WZ aluminum arsenide by DD-RSH-CAM => calculated minimum vertical band gap 2.539 eV [lab value: AlAs (zincblende, F-43m): smallest direct gap = 3.03 eV (300 K, excitonic gap, photoluminescence)]
rhombohedral HgAl₄As₄S (No. 160) by PBEsol => calculated minimum vertical band gap 1.135 eV
rhombohedral CdZn₃S₃Se (No. 160) by r2SCAN+rVV10 => calculated minimum vertical band gap 1.842 eV
β-indium monoselenide (No. 194), +1% strain applied along the [11̄00] axis by HSE06+D3 => calculated minimum vertical band gap 1.194 eV, strain energy per atom 0.540 meV atom⁻¹, axial stress under uniaxial loading (tensile positive) 0.578 GPa [lab value: InSe (P63/mmc): band gap = 1.34 eV (as the energy of the lowest free exciton, at 17 K, by optical absorption, on a single crystal)]
monoclinic Cu₂InGaSe₂Te₂ (No. 5), +1.5% (001) biaxial strain by HSE06 => calculated minimum vertical band gap 0.929 eV, strain energy per atom 3.697 meV atom⁻¹, average in-plane stress (tensile positive) 1.482 GPa
trigonal AlAsSiSe (No. 156), +1% strain applied along the [112̄0] axis by HISS+SOC => calculated minimum vertical band gap 2.711 eV
InAlN2 (R-3m), +2.4% biaxial strain in the (0001) plane by r2SCAN => calculated minimum vertical band gap 2.471 eV [lab value: Al0.5In0.5N (alloy, wurtzite, P63mc): optical gap = 2.56 eV (film, sputtered on sapphire, degenerate n-type 10^20-10^21 cm-3, Burstein-Moss shifted)]
tetragonal GaAl₂P₃ (No. 119), +1.2% strain applied along the [001] axis by HSE06 => calculated minimum vertical band gap 2.667 eV